Calculations on SiGe (I-4m2, no. 119) (at 2 GPa) with r²SCAN yield a mass density of 5.058 g/cm³, a mean nearest-neighbour (NN) spacing of 2.560 Å and a minimum nearest-neighbour distance for Si of 2.560 Å.

Calculations on MgZn5O6 (R3, no. 146) (+1% biaxial strain in the (0001) plane) with PBEsol yield a calculated smallest direct gap of 1.096 eV.

Calculations on InGaTe2 (I222, no. 23) (at 3 GPa) with r²SCAN yield a calculated band-gap energy of 0.0 eV.

With LDA (VWN), we obtain for Ag2MnN2 (P-3m1, no. 164) a total magnetic moment per atom of 0.5 μ_B/atom.

Calculations on B2NP (P-6m2, no. 187) with GFN1-xTB (tight binding) (remark: doubtful: it relaxed to a cell whose proportions differ from the given one's by over 8%) yield a minimum optical phonon frequency ω_min at the Γ point (imaginary modes negative) of -472.3 1/cm.

Calculations on Na2CrF5 (C2/c, no. 15) with PBE+U yield a volume of 14 A^3/atom.

Calculations on Y3Sc2InN6 (P3m1, no. 156) with PET-MAD-S 1.6 (machine-learned potential) yield a bulk modulus B_0 of 165 GPa.

With r2SCANh, we obtain for LiBiPb2O6 (R3, no. 146) a calculated smallest direct gap of 2.110 eV.

Calculations on CuS2 (Pnnm) with LDA yield a N(E) within ~0.2 eV of E_F of 0.414 states/eV per atom.

Calculations on AlGaP2 (P3m1, no. 156) with PBEsol yield a volume of 20 A^3/atom.

With r2SCAN0+D4, we obtain for In2PN (P-4m2, no. 115) a calculated band-gap energy of 0.0 eV.

Calculations on CaZn2Ge2 (P4/nmm) with PET-OMAD-S (machine-learned potential) yield a volume of 19 A^3/atom. When CaZn2Ge2 (I4/mmm) is measured, the volume is 19.23 Å³/atom (diffraction).